C2H7K2NO13V2 (P-1): calculated and measured properties

Volume
- calculated, r²SCAN+U+rVV10: 10.88 Å³/atom
- experiment: 11.30 Å³/atom (303 K, diffraction)